Relaxed structures from a DFT study of interstitial Ar in HfSiO4 (I41/amd)

They can include metastable forms and reference structures, such as a clean host or a free molecule. Learned potentials proposed many of the starting structures, and made any amorphous part.

A periodic cell (ArHf16O64Si16), relaxed in r2SCAN with forces of up to 0.19 eV/Å left:
97
Lattice="6.5812 -6.5812 5.9708 6.5812 6.5812 5.9708 -6.5812 -6.5812 5.9708" pbc="T T T"
O 1.152 -1.738 2.578
O -1.233 -1.64 2.646
Si -0.012 -1.65 3.72
Hf 3.188 1.749 3.729
O 3.282 -2.893 4.138
O 2.684 -0.535 4.18
O -0.005 -2.873 4.776
O -0.038 -0.436 4.801
Hf -0.014 -4.939 5.221
Si 3.131 -1.692 5.231
O 2.062 -4.959 5.632
O 4.493 -4.956 5.642
O 2.059 1.7 5.636
O -4.521 -4.991 5.651
O -2.088 -4.928 5.658
O 4.491 1.813 5.66
O 4.448 -1.595 6.223
O 2.024 -1.774 6.396
Si -3.309 -4.958 6.732
Si 3.274 -4.944 6.718
Hf 6.603 -1.668 6.697
Hf -0.027 -1.642 6.721
Si 3.275 1.684 6.722
Hf 6.564 4.931 6.716
O 0.077 -3.701 7.042
O 6.536 -3.727 7.141
O 6.537 0.429 7.075
O 6.581 2.843 7.12
O 6.57 -6.163 7.155
O -0.083 -6.137 7.226
O -3.288 -6.156 7.843
O 3.271 -6.158 7.8
O -3.379 -3.73 7.8
O 3.294 -3.732 7.803
O 3.265 0.435 7.768
O 3.268 2.868 7.828
Hf -3.375 -8.273 8.21
Hf 3.314 -8.228 8.197
Si 6.536 -4.933 8.215
Si -0.015 -4.822 8.201
Hf 3.276 -1.647 8.205
Si 6.558 1.618 8.195
O -1.094 -8.491 8.605
O 1.297 -8.341 8.567
O -1.228 -1.639 8.633
O 5.344 -1.633 8.602
O 7.768 -1.616 8.624
O 1.208 -1.643 8.654
O -1.206 -4.415 9.219
O 5.33 -4.955 9.295
O 1.193 -4.927 9.296
O 7.749 -4.888 9.295
O 5.346 1.631 9.279
O 7.78 1.609 9.269
Si 0.162 -8.396 9.698
Hf 3.276 -4.946 9.701
Si -0.012 -1.645 9.711
Si 6.547 -1.633 9.702
Hf 3.273 1.641 9.706
Hf 9.864 1.63 9.698
Ar -1.634 -6.589 9.977
O 3.284 -9.457 10.137
O 3.295 -7.019 10.134
O 3.291 -2.865 10.127
O 9.789 -2.82 10.097
O 3.293 -0.431 10.113
O 9.876 -0.414 10.107
O 0.035 -9.551 10.814
O 0.439 -7.2 10.81
O 6.538 -2.856 10.776
O 0.065 -2.824 10.837
O -0.032 -0.434 10.791
O 6.544 -0.425 10.797
Hf -0.017 -11.566 11.213
Si 3.287 -8.24 11.209
Hf 0.033 -4.86 11.196
Hf 6.56 -4.939 11.2
Si 3.295 -1.642 11.199
Si 9.844 -1.617 11.191
O 2.068 -4.914 11.609
O 4.496 -4.943 11.614
O 2.116 -8.299 12.341
O 4.508 -8.243 12.283
O 11.072 -1.657 12.256
O 2.076 -1.632 12.283
O 4.487 -1.644 12.309
O 8.634 -1.612 12.255
Si 3.283 -4.943 12.686
Hf 6.567 -1.665 12.708
O 6.582 -6.17 13.097
O 6.597 -3.764 13.062
O 3.273 -6.162 13.753
O 3.263 -3.731 13.765
Hf 3.276 -8.226 14.179
Si 6.573 -4.953 14.175
O 5.349 -4.963 15.244
O 7.784 -4.954 15.261

A periodic cell (ArHf16O64Si16, charge +1, atomic moments summing to 1 μB), relaxed in r2SCAN with forces of up to 0.29 eV/Å left:
97
Lattice="6.5812 -6.5812 5.9708 6.5812 6.5812 5.9708 -6.5812 -6.5812 5.9708" pbc="T T T"
O -1.232 -1.629 2.6
O 1.21 -1.663 2.717
Si -0.072 -1.644 3.725
Hf 3.283 1.682 3.717
O 3.408 -2.773 4.12
O 3.427 -0.35 4.064
O -0.298 -2.847 4.793
O -0.058 -0.431 4.814
Hf -0.176 -5.009 5.217
Si 3.432 -1.498 5.168
O -2.151 -4.999 5.6
O -4.536 -4.921 5.626
O 4.54 -4.932 5.607
O 2.078 1.635 5.636
O 2.186 -5.471 5.707
O 4.515 1.645 5.665
Ar 1.796 -3.346 5.929
O 2.163 -1.196 6.235
O 4.536 -1.651 6.33
Si -3.338 -4.939 6.715
Hf 6.6 -1.651 6.731
Hf -0.154 -1.583 6.719
Si 3.29 1.632 6.72
Hf 6.578 4.93 6.713
Si 3.448 -5.103 6.777
O -0.063 -6.151 7.121
O 6.572 -6.155 7.12
O 6.583 -3.721 7.137
O -0.288 -3.735 7.154
O 6.629 0.428 7.163
O 6.593 2.861 7.15
O -3.322 -6.153 7.771
O 3.388 -3.821 7.811
O -3.295 -3.715 7.781
O 3.315 0.428 7.823
O 3.276 2.841 7.804
O 3.445 -6.245 7.885
Hf 3.288 -8.28 8.227
Hf -3.286 -8.217 8.195
Si -0.071 -4.942 8.218
Si 6.584 -4.943 8.21
Hf 3.328 -1.631 8.245
Si 6.605 1.652 8.237
O 1.204 -1.718 8.539
O -1.197 -8.228 8.596
O 1.222 -8.218 8.622
O 5.363 -1.66 8.636
O -1.227 -1.609 8.625
O 7.795 -1.641 8.644
O 1.21 -4.934 9.227
O -1.233 -4.962 9.342
O 5.383 -4.938 9.311
O 7.802 -4.95 9.286
O 5.352 1.598 9.284
O 7.787 1.704 9.381
Si 0.003 -8.227 9.699
Hf 3.297 -4.959 9.721
Si 0.02 -1.663 9.678
Si 6.575 -1.665 9.711
Hf 3.263 1.635 9.689
Hf 9.919 1.612 9.651
O 3.286 -9.461 10.132
O 3.258 -7.024 10.143
O 3.275 -2.869 10.102
O 9.86 -2.856 10.106
O 3.256 -0.452 10.108
O 9.915 -0.445 10.085
O 0.004 -9.45 10.771
O -0.009 -7.018 10.792
O 0.007 -2.872 10.766
O 6.592 -2.872 10.787
O 0.043 -0.438 10.75
O 6.537 -0.446 10.785
Hf 0.021 -11.52 11.181
Si 3.25 -8.238 11.201
Hf -0.004 -4.941 11.204
Hf 6.58 -4.934 11.184
Si 3.274 -1.665 11.198
Si 9.876 -1.647 11.19
O 2.066 -4.931 11.596
O 4.5 -4.931 11.617
O 2.047 -8.257 12.286
O 4.439 -8.173 12.314
O 2.066 -1.662 12.285
O 4.499 -1.663 12.265
O 11.096 -1.661 12.251
O 8.66 -1.642 12.271
Si 3.275 -4.929 12.682
Hf 6.578 -1.657 12.696
O 6.548 -6.144 13.097
O 6.594 -3.718 13.094
O 3.256 -6.142 13.774
O 3.275 -3.725 13.777
Hf 3.266 -8.23 14.187
Si 6.58 -4.926 14.168
O 5.366 -4.933 15.242
O 7.794 -4.947 15.243

A periodic cell (ArHf16O64Si16, charge +1, atomic moments summing to 0.9 μB), relaxed in r2SCAN:
97
Lattice="6.5812 -6.5812 5.9708 6.5812 6.5812 5.9708 -6.5812 -6.5812 5.9708" pbc="T T T"
O 1.121 -1.654 2.621
O -1.268 -1.625 2.645
Si -0.072 -1.628 3.733
Hf 3.219 1.7 3.728
O 3.187 -0.429 4.144
O 3.081 -2.862 4.153
O -0.029 -2.84 4.79
O -0.011 -0.407 4.798
Hf 0.023 -4.892 5.207
Si 3.245 -1.644 5.226
O -4.501 -4.942 5.592
O 2.11 -4.917 5.592
O 4.525 -4.902 5.632
O 4.503 1.624 5.587
O 2.077 1.666 5.633
O -2.059 -4.954 5.703
O 4.513 -1.695 6.245
O 2.069 -1.596 6.341
Si -3.338 -4.925 6.715
Si 3.299 -4.924 6.705
Hf 6.595 -1.653 6.739
Hf 0.002 -1.582 6.709
Si 3.306 1.645 6.704
Hf 6.549 4.928 6.693
O 0.231 -6 7.047
O 6.581 -6.162 7.142
O 0.094 -3.605 7.08
O 6.554 0.431 7.105
O 6.558 2.859 7.118
O 6.569 -3.724 7.176
O 3.293 -6.152 7.774
O -3.551 -6.118 7.797
O -3.331 -3.698 7.784
O 3.277 -3.716 7.797
O 3.315 0.432 7.79
O 3.305 2.873 7.775
Hf -3.499 -8.311 8.226
Hf 3.286 -8.218 8.201
Si 6.565 -4.945 8.226
Si 0.11 -4.78 8.167
Hf 3.287 -1.641 8.211
Si 6.56 1.638 8.197
Ar -1.385 -6.917 8.526
O 1.162 -8.229 8.565
O -1.207 -1.627 8.614
O 1.233 -1.62 8.647
O 5.362 -1.632 8.602
O 7.804 -1.614 8.616
O -1.228 -9.015 9.019
O -1.16 -4.672 9.232
O 5.35 -4.955 9.301
O 1.246 -4.901 9.309
O 7.761 -4.9 9.328
O 7.782 1.626 9.271
O 5.356 1.652 9.292
Hf 3.303 -4.928 9.707
Si 0.004 -1.644 9.698
Si 6.577 -1.621 9.669
Hf 3.294 1.64 9.702
Hf 9.853 1.651 9.705
Si 0.143 -8.413 9.805
O 3.269 -9.434 10.111
O 3.269 -7.009 10.1
O 3.323 -2.86 10.133
O 9.865 -2.843 10.099
O 3.324 -0.431 10.142
O 9.898 -0.409 10.107
O 0.019 -7.096 10.764
O 0.012 -2.848 10.796
O 6.587 -2.836 10.757
O -0.015 -0.431 10.781
O 6.575 -0.424 10.774
O 0.291 -9.528 10.927
Hf 0.015 -11.559 11.231
Si 3.292 -8.215 11.194
Hf 0.006 -4.925 11.182
Hf 6.571 -4.928 11.195
Si 3.322 -1.651 11.22
Si 9.9 -1.628 11.167
O 2.062 -4.958 11.609
O 4.5 -4.919 11.62
O 8.676 -1.637 12.235
O 2.1 -8.174 12.299
O 4.518 -8.211 12.258
O 2.068 -1.674 12.272
O 4.519 -1.664 12.345
O 11.091 -1.644 12.261
Hf 6.673 -1.653 12.557
Si 3.274 -4.949 12.684
O 6.629 -3.699 13.043
O 6.566 -6.113 13.096
O 3.314 -6.146 13.774
O 3.215 -3.733 13.765
Hf 3.304 -8.21 14.161
Si 6.597 -4.89 14.163
O 7.81 -4.932 15.233
O 5.375 -4.868 15.252

A periodic cell (ArHf16O64Si16, charge +2), relaxed in HSE06 with forces of up to 0.16 eV/Å left:
97
Lattice="6.5812 -6.5812 5.9708 6.5812 6.5812 5.9708 -6.5812 -6.5812 5.9708" pbc="T T T"
O 1.053 -1.663 2.627
O -1.34 -1.727 2.742
Hf 3.296 1.658 3.742
Si -0.103 -1.667 3.772
O 3.227 -2.819 4.133
O 3.071 -0.415 4.147
O 0.006 -2.863 4.839
O -0.018 -0.446 4.821
Hf -0.019 -4.915 5.224
Si 3.242 -1.616 5.227
O 2.053 -4.912 5.648
O -2.122 -4.837 5.615
O 2.133 1.657 5.618
O -4.523 -4.962 5.655
O 4.473 -4.881 5.667
O 4.537 1.612 5.651
O 4.525 -1.575 6.22
O 2.079 -1.644 6.35
Si -3.31 -4.915 6.729
Si 3.261 -4.882 6.729
Si 3.322 1.674 6.733
Hf 6.535 4.888 6.681
Hf 6.58 -1.661 6.757
Hf 0.024 -1.638 6.76
O -0.012 -6.159 7.116
O 6.56 0.422 7.128
O 6.573 2.84 7.126
O 6.538 -6.191 7.159
O -0.007 -3.726 7.155
O 6.564 -3.743 7.157
O -3.314 -6.147 7.793
O 3.282 -6.105 7.793
O -3.287 -3.72 7.822
O 3.285 -3.677 7.812
O 3.269 0.462 7.819
O 3.316 2.89 7.832
Hf 3.296 -8.144 8.095
Hf -3.587 -8.215 8.195
Si 6.569 -4.958 8.216
Si 0.019 -4.948 8.214
Hf 3.283 -1.617 8.215
Si 6.551 1.634 8.212
O 1.215 -8.232 8.493
O -1.197 -1.657 8.627
O 7.783 -1.664 8.65
O 5.351 -1.622 8.597
O 1.221 -1.63 8.651
Ar -1.288 -7.781 9.057
O -1.181 -5.018 9.314
O 1.238 -4.939 9.283
O 5.369 -4.949 9.298
O 7.788 -4.947 9.287
O 7.763 1.63 9.29
O 5.336 1.671 9.293
Hf 3.311 -4.854 9.723
Si 0.004 -1.684 9.714
Si 6.549 -1.642 9.68
Hf 3.248 1.603 9.718
Hf 9.847 1.661 9.722
Si 1.066 -8.487 10.068
O 3.332 -2.799 10.142
O 9.896 -2.849 10.12
O 3.302 -0.403 10.146
O 9.878 -0.414 10.088
O 2.701 -9.189 10.2
O 3.356 -6.915 10.167
O 0.122 -9.527 10.82
O 0.515 -7.144 10.833
O -0.008 -2.909 10.777
O 6.515 -2.841 10.768
O 0.005 -0.496 10.815
O 6.543 -0.427 10.759
Hf 6.62 -4.976 11.143
Si 9.891 -1.616 11.149
Hf -0.038 -11.592 11.245
Hf 0.061 -4.989 11.198
Si 3.317 -1.61 11.237
Si 3.314 -8.053 11.295
O 2.119 -4.863 11.623
O 4.551 -4.843 11.634
O 4.557 -8.277 12.248
O 8.678 -1.55 12.201
O 2.043 -1.647 12.261
O 11.076 -1.624 12.257
O 2.142 -8.155 12.408
O 4.485 -1.581 12.367
Hf 6.639 -1.619 12.556
Si 3.331 -4.886 12.702
O 7.21 -3.735 12.92
O 6.515 -6.089 13.102
O 5.947 -3.47 13.642
O 3.334 -6.117 13.754
O 3.271 -3.685 13.801
Hf 3.305 -8.212 14.216
Si 6.507 -4.958 14.261
O 7.761 -4.934 15.282
O 5.341 -5.114 15.38

A periodic cell (ArHf16O64Si16, charge +1, net moment 1 μB), relaxed in HSE06 with forces of up to 0.15 eV/Å left:
97
Lattice="6.5812 -6.5812 5.9708 6.5812 6.5812 5.9708 -6.5812 -6.5812 5.9708" pbc="T T T"
O -1.217 -1.66 2.654
O 1.212 -1.644 2.677
Si -0.011 -1.639 3.743
Hf 3.297 1.608 3.757
O 3.281 -2.84 4.188
O 3.289 -0.433 4.162
O -0.034 -0.417 4.814
O -0.017 -2.826 4.852
Hf -0.047 -4.913 5.244
Si 3.273 -1.619 5.254
O 2.08 1.628 5.642
O 4.488 1.657 5.626
O -4.526 -4.95 5.652
O -2.101 -4.969 5.658
O 2.07 -4.943 5.653
O 4.479 -4.93 5.668
O 4.485 -1.651 6.319
O 2.059 -1.618 6.313
Si -3.309 -5.014 6.714
Hf -0.005 -1.659 6.716
Hf 6.528 -1.708 6.721
Si 3.289 1.649 6.723
Hf 6.574 4.948 6.714
Si 3.266 -4.939 6.751
O -0.009 -6.156 7.132
O 6.601 -6.161 7.122
O 6.547 -3.754 7.097
O 6.549 2.886 7.113
O 0.016 -3.736 7.152
O 6.332 0.487 7.185
O -3.311 -6.205 7.801
O 3.277 -6.151 7.815
O -3.284 -3.825 7.825
O 3.259 -3.716 7.801
O 3.272 0.442 7.804
O 3.266 2.874 7.773
Ar 8.591 0.266 7.895
Hf -3.3 -8.232 8.22
Hf 3.287 -8.23 8.21
Si 0.005 -4.954 8.223
Si 6.59 -4.949 8.195
Hf 3.275 -1.631 8.23
Si 6.434 1.745 8.248
O -1.224 -8.213 8.647
O 1.209 -8.202 8.632
O 7.765 -1.89 8.625
O -1.204 -1.716 8.629
O 5.349 -1.681 8.639
O 1.204 -1.619 8.619
O 5.374 -4.948 9.244
O -1.213 -4.958 9.3
O 1.21 -4.963 9.311
O 7.805 -4.935 9.275
O 5.26 1.736 9.335
O 7.652 1.865 9.365
Si -0.001 -8.212 9.715
Hf 3.297 -4.921 9.676
Si 0.01 -1.661 9.707
Si 6.573 -1.69 9.706
Hf 3.229 1.647 9.709
Hf 9.877 1.735 9.843
O 9.892 -0.424 10.047
O 3.24 -9.445 10.083
O 9.899 -2.869 10.125
O 3.236 -2.833 10.094
O 3.277 -0.421 10.134
O 3.34 -7.007 10.177
O 6.602 -0.417 10.719
O -0.022 -9.437 10.784
O 0.021 -7.018 10.827
O 0.02 -2.869 10.781
O 6.589 -2.852 10.825
O -0.019 -0.439 10.77
Hf -0.008 -11.525 11.197
Si 3.289 -8.272 11.194
Hf -0.016 -4.932 11.209
Hf 6.623 -4.923 11.16
Si 3.279 -1.645 11.196
Si 9.878 -1.614 11.172
O 4.586 -4.636 11.463
O 2.158 -4.915 11.626
O 8.662 -1.612 12.248
O 4.502 -8.432 12.267
O 2.079 -8.325 12.277
O 2.077 -1.67 12.289
O 4.494 -1.67 12.277
O 11.083 -1.612 12.258
Si 3.467 -4.772 12.574
Hf 6.586 -1.641 12.689
O 6.503 -6.137 13.107
O 6.577 -3.711 13.13
O 4.078 -6.155 13.352
O 3.292 -3.779 13.826
Hf 3.369 -8.452 14.169
Si 6.534 -4.922 14.195
O 7.753 -4.952 15.261
O 5.342 -4.894 15.311

A periodic cell (ArHf16O64Si16), relaxed in HSE06 with forces of up to 0.11 eV/Å left:
97
Lattice="6.5812 -6.5812 5.9708 6.5812 6.5812 5.9708 -6.5812 -6.5812 5.9708" pbc="T T T"
O -1.204 -1.662 2.65
O 1.207 -2.002 2.715
Si 0.001 -1.716 3.743
Hf 3.34 1.688 3.716
O 3.343 -2.839 4.145
O 3.225 -0.427 4.073
O 0.028 -0.439 4.754
O -0.061 -2.865 4.874
Hf 0.023 -4.931 5.221
Si 3.279 -1.607 5.203
O 2.069 -4.924 5.637
O -2.016 -4.796 5.561
O 4.453 -4.846 5.565
O 2.077 1.649 5.617
O 4.487 1.617 5.635
O -4.422 -4.834 5.671
O 2.071 -1.636 6.284
O 4.497 -1.573 6.275
Si 3.292 -4.921 6.702
Si -3.132 -4.801 6.711
Hf -0.007 -1.635 6.724
Hf 6.586 -1.604 6.703
Si 3.273 1.645 6.715
Hf 6.517 4.839 6.711
O 0.016 -6.133 7.146
O 6.051 -5.973 7.123
O 6.579 -3.638 7.125
O 6.606 0.436 7.124
O 6.501 2.822 7.099
O -0.01 -3.703 7.163
Ar -4.92 -6.598 7.405
O 3.276 -6.133 7.78
O -2.76 -5.951 7.809
O 3.301 -3.703 7.761
O -3.286 -3.622 7.803
O 3.264 0.441 7.806
O 3.276 2.865 7.786
Hf -3.229 -8.325 8.217
Hf 3.289 -8.214 8.217
Si 0 -4.92 8.224
Si 6.431 -4.823 8.215
Hf 3.295 -1.635 8.203
Si 6.573 1.635 8.207
O -1.196 -8.25 8.624
O 1.222 -8.207 8.622
O 1.219 -1.642 8.643
O 5.37 -1.61 8.616
O 7.796 -1.607 8.637
O -1.207 -1.57 8.652
O 7.724 -4.875 9.244
O 1.225 -4.921 9.287
O 5.361 1.627 9.264
O 7.79 1.661 9.277
O -1.158 -4.843 9.364
O 5.314 -4.801 9.365
Si 0.017 -8.217 9.697
Hf 3.271 -4.932 9.704
Si 0.01 -1.608 9.723
Si 6.576 -1.626 9.702
Hf 3.287 1.659 9.718
Hf 9.87 1.654 9.703
O 3.365 -2.867 10.045
O 3.29 -9.408 10.101
O 3.307 -6.997 10.112
O 9.862 -2.84 10.126
O 9.872 -0.413 10.142
O 3.25 -0.439 10.181
O 0.005 -9.421 10.773
O -0.002 -6.995 10.756
O -0.063 -2.839 10.782
O 6.585 -2.83 10.793
O 6.565 -0.419 10.786
O 0.068 -0.426 10.851
Hf -0.048 -11.472 11.204
Si 3.294 -8.205 11.194
Hf 0.004 -4.927 11.193
Hf 6.584 -4.926 11.181
Si 3.285 -1.725 11.181
Si 9.852 -1.637 11.201
O 2.083 -4.924 11.62
O 4.512 -4.949 11.634
O 2.081 -2.05 12.201
O 2.074 -8.186 12.258
O 4.502 -8.192 12.278
O 4.488 -1.655 12.279
O 11.064 -1.669 12.275
O 8.647 -1.625 12.276
Si 3.299 -4.943 12.69
Hf 6.579 -1.632 12.684
O 6.608 -6.139 13.093
O 6.595 -3.715 13.11
O 3.267 -6.142 13.773
O 3.371 -3.759 13.802
Hf 3.286 -8.178 14.194
Si 6.598 -4.934 14.182
O 5.384 -4.962 15.263
O 7.794 -4.931 15.28

A periodic cell (ArHf16O64Si16, charge -1, net moment 1 μB), relaxed in HSE06 with forces of up to 0.11 eV/Å left:
97
Lattice="6.5812 -6.5812 5.9708 6.5812 6.5812 5.9708 -6.5812 -6.5812 5.9708" pbc="T T T"
O 1.192 -1.672 2.639
O -1.226 -1.724 2.671
Si 0 -1.657 3.729
Hf 3.325 1.663 3.716
O 3.27 -0.414 4.136
O 3.263 -2.836 4.16
O 0.028 -2.853 4.825
O -0.028 -0.431 4.796
Hf 0.041 -4.931 5.215
Si 3.279 -1.619 5.223
O -1.984 -4.86 5.604
O 2.075 -4.938 5.649
O 4.467 -4.854 5.589
O -4.336 -4.498 5.592
O 2.069 1.641 5.633
O 4.491 1.629 5.652
O 2.071 -1.616 6.311
O 4.496 -1.613 6.298
Ar -4.87 -6.49 6.738
Si 3.3 -4.922 6.71
Si -3.138 -4.774 6.723
Hf -0.005 -1.638 6.724
Hf 6.584 -1.648 6.715
Si 3.273 1.64 6.723
Hf 6.503 4.87 6.726
O 0 -3.708 7.15
O 6.584 -3.728 7.148
O 6.596 0.409 7.138
O 6.532 2.816 7.131
O 0.024 -6.135 7.155
O 6.023 -6.13 7.226
O 3.269 -6.127 7.798
O -2.856 -5.973 7.85
O 3.296 -3.704 7.769
O -3.234 -3.62 7.843
O 3.275 0.434 7.812
O 3.261 2.858 7.794
Hf -3.259 -8.23 8.197
Hf 3.293 -8.211 8.208
Si 0.008 -4.917 8.227
Si 6.458 -4.943 8.226
Hf 3.285 -1.634 8.217
Si 6.576 1.617 8.213
O -1.182 -8.224 8.624
O 1.23 -8.212 8.644
O -1.22 -1.605 8.626
O 5.366 -1.62 8.629
O 7.787 -1.637 8.632
O 1.203 -1.656 8.65
O 7.769 -5.014 9.211
O 1.232 -4.908 9.292
O 5.369 1.619 9.281
O 7.798 1.647 9.279
O -1.157 -4.862 9.357
O 5.344 -4.816 9.383
Si 0.012 -8.203 9.709
Hf 3.283 -4.929 9.71
Si -0.021 -1.631 9.72
Si 6.575 -1.64 9.709
Hf 3.297 1.694 9.728
Hf 9.888 1.674 9.708
O 3.386 -2.867 10.037
O 3.351 -9.37 10.061
O 3.308 -6.981 10.127
O 9.833 -2.846 10.136
O 9.862 -0.417 10.139
O 3.203 -0.44 10.21
O -0.01 -9.398 10.793
O 0.002 -6.985 10.775
O -0.083 -2.857 10.778
O 6.598 -2.847 10.791
O -0.031 -0.44 10.812
O 6.577 -0.426 10.785
Hf -0.014 -11.473 11.22
Si 3.297 -8.205 11.191
Hf 0.004 -4.921 11.209
Hf 6.581 -4.929 11.199
Si 3.272 -1.75 11.193
Si 9.832 -1.639 11.204
O 2.087 -4.942 11.621
O 4.511 -4.92 11.65
O 2.088 -2.174 12.201
O 2.079 -8.191 12.262
O 4.506 -8.217 12.27
O 11.031 -1.684 12.286
O 4.491 -1.634 12.267
O 8.625 -1.618 12.28
Si 3.293 -4.916 12.708
Hf 6.568 -1.631 12.703
O 6.599 -6.143 13.106
O 6.601 -3.718 13.119
O 3.275 -6.142 13.768
O 3.36 -3.749 13.828
Hf 3.283 -8.175 14.203
Si 6.596 -4.936 14.193
O 5.378 -4.955 15.257
O 7.799 -4.944 15.282

A periodic cell (ArHf16O64Si16, charge -2), relaxed in HSE06 with forces of up to 0.13 eV/Å left:
97
Lattice="6.5812 -6.5812 5.9708 6.5812 6.5812 5.9708 -6.5812 -6.5812 5.9708" pbc="T T T"
O -1.213 -1.65 2.63
O 1.213 -1.731 2.715
Si -0.039 -1.657 3.744
Hf 3.287 1.663 3.705
O 3.253 -0.486 4.088
O -0.234 -2.837 4.839
O 0.01 -0.427 4.802
Ar 2.273 -3.019 5.097
Hf 0.005 -4.974 5.229
O 4.485 -4.959 5.636
O 4.57 1.964 5.6
O 2.032 -5.364 5.741
O -4.519 -4.964 5.662
O -2.075 -4.969 5.664
Si 3.342 -0.58 5.711
O 2.024 1.841 5.652
O 4.449 -1.61 6.386
O 2.037 -1.202 6.559
Si 3.349 1.46 6.646
Si 3.277 -5.071 6.718
Si -3.298 -4.981 6.727
Hf 6.525 -1.661 6.718
Hf 6.606 4.906 6.749
Hf -0.028 -1.608 6.76
O 6.58 -6.165 7.149
O -0.044 -6.128 7.096
O 0.064 -3.708 7.121
O 6.565 -3.735 7.119
O 6.635 2.836 7.148
O 6.538 0.418 7.156
O -3.283 -6.164 7.813
O 3.392 -6.234 7.84
O 3.216 -3.802 7.764
O -3.301 -3.738 7.78
O 3.321 2.762 7.776
O 3.38 0.443 8.039
Hf 3.304 -8.355 8.19
Si -0.001 -4.935 8.183
Si 6.576 -4.941 8.204
Si 6.604 1.634 8.23
Hf -3.19 -8.346 8.26
Hf 3.263 -1.675 8.314
O -1.099 -7.956 8.536
O -1.214 -1.667 8.637
O 7.767 -1.644 8.624
O 1.254 -8.247 8.658
O 1.191 -1.676 8.7
O 5.351 -1.721 8.657
O 1.202 -4.996 9.254
O -1.217 -4.904 9.25
O 5.373 -4.92 9.282
O 7.793 -4.928 9.27
O 7.811 1.611 9.317
O 5.409 1.654 9.323
O -2.508 -9.642 9.56
Hf 9.964 1.666 9.572
Si -0.007 -8.211 9.695
Hf 3.288 -5.014 9.672
Si -0.023 -1.656 9.745
Si 6.566 -1.671 9.713
Hf 3.315 1.618 9.726
O 3.303 -9.474 10.133
O 3.319 -7.066 10.121
O 9.83 -2.853 10.066
O 9.921 -0.476 10.078
O 3.25 -2.931 10.153
O 3.308 -0.497 10.209
O -0.006 -9.447 10.752
O -0.065 -7.026 10.81
O 0.029 -2.874 10.798
O 6.582 -2.869 10.794
O -0.001 -0.459 10.828
O 6.529 -0.458 10.781
Hf -0.016 -11.537 11.192
Si 3.278 -8.258 11.205
Hf -0.029 -4.929 11.181
Hf 6.598 -4.921 11.2
Si 3.278 -1.726 11.25
Si 9.882 -1.665 11.177
O 2.047 -5.114 11.521
O 4.489 -4.977 11.582
O 11.098 -1.686 12.248
O 2.045 -8.251 12.26
O 4.471 -8.22 12.308
O 4.512 -1.761 12.297
O 2.056 -1.662 12.291
O 8.672 -1.68 12.266
Si 3.236 -5.021 12.603
Hf 6.598 -1.63 12.697
O 6.575 -6.12 13.078
O 6.512 -3.697 13.175
O 3.031 -3.794 13.583
O 3.312 -6.191 13.727
Hf 3.267 -8.242 14.187
Si 6.61 -4.95 14.19
O 5.435 -5.191 15.262
O 7.811 -4.926 15.273

A periodic cell (ArHf16O64Si16, charge +2), relaxed in DD-RSH-CAM with forces of up to 0.21 eV/Å left:
97
Lattice="6.5812 -6.5812 5.9708 6.5812 6.5812 5.9708 -6.5812 -6.5812 5.9708" pbc="T T T"
O 1.042 -1.66 2.632
O -1.338 -1.716 2.743
Hf 3.296 1.653 3.743
Si -0.109 -1.664 3.771
O 3.222 -2.813 4.135
O 3.087 -0.422 4.149
O -0.011 -2.855 4.836
O -0.02 -0.454 4.822
Hf -0.02 -4.912 5.225
Si 3.242 -1.618 5.226
O -2.13 -4.853 5.615
O 2.059 -4.914 5.649
O 2.141 1.654 5.615
O -4.512 -4.966 5.652
O 4.465 -4.889 5.67
O 4.533 1.621 5.654
O 4.514 -1.587 6.223
O 2.083 -1.644 6.344
Si -3.311 -4.919 6.728
Si 3.26 -4.889 6.728
Si 3.321 1.671 6.729
Hf 6.535 4.89 6.68
Hf 6.581 -1.657 6.762
Hf 0.021 -1.641 6.76
O -0.004 -6.154 7.119
O 6.561 0.434 7.128
O 6.572 2.838 7.13
O 6.54 -6.181 7.161
O -0.008 -3.735 7.157
O 6.564 -3.749 7.162
O -3.32 -6.143 7.79
O 3.279 -6.104 7.788
O -3.288 -3.728 7.816
O 3.283 -3.691 7.808
O 3.272 0.465 7.813
O 3.314 2.878 7.83
Hf 3.302 -8.147 8.089
Hf -3.601 -8.216 8.193
Si 0.02 -4.951 8.215
Si 6.569 -4.957 8.218
Hf 3.284 -1.625 8.209
Si 6.551 1.638 8.213
O 1.218 -8.244 8.5
O -1.187 -1.656 8.631
O 7.773 -1.657 8.647
O 1.214 -1.632 8.649
O 5.355 -1.618 8.599
Ar -1.277 -7.794 9.042
O -1.173 -5.018 9.313
O 7.78 -4.951 9.287
O 1.23 -4.937 9.284
O 5.375 -4.947 9.298
O 7.753 1.637 9.292
O 5.341 1.664 9.29
Hf 3.312 -4.856 9.728
Si 0.008 -1.681 9.714
Si 6.548 -1.638 9.675
Hf 3.249 1.578 9.713
Hf 9.844 1.663 9.722
Si 1.069 -8.489 10.071
O 3.324 -2.799 10.14
O 9.895 -2.842 10.116
O 3.296 -0.418 10.144
O 9.879 -0.422 10.089
O 2.692 -9.156 10.213
O 3.358 -6.904 10.18
O 0.143 -9.527 10.834
O 0.516 -7.158 10.837
O -0.004 -2.897 10.777
O 6.52 -2.831 10.756
O 0.007 -0.501 10.813
O 6.55 -0.434 10.756
Hf 6.62 -4.978 11.142
Si 9.894 -1.618 11.146
Hf 0.063 -4.979 11.201
Si 3.315 -1.618 11.233
Hf -0.037 -11.59 11.252
Si 3.306 -8.035 11.303
O 2.125 -4.865 11.63
O 4.544 -4.839 11.641
O 8.69 -1.558 12.198
O 4.547 -8.26 12.25
O 2.05 -1.647 12.259
O 11.071 -1.627 12.251
O 2.151 -8.134 12.421
O 4.48 -1.59 12.353
Hf 6.646 -1.618 12.543
Si 3.33 -4.881 12.707
O 7.197 -3.723 12.899
O 6.518 -6.077 13.107
O 5.972 -3.492 13.639
O 3.337 -6.101 13.763
O 3.266 -3.685 13.799
Hf 3.307 -8.211 14.214
Si 6.503 -4.963 14.271
O 7.755 -4.931 15.278
O 5.347 -5.102 15.389
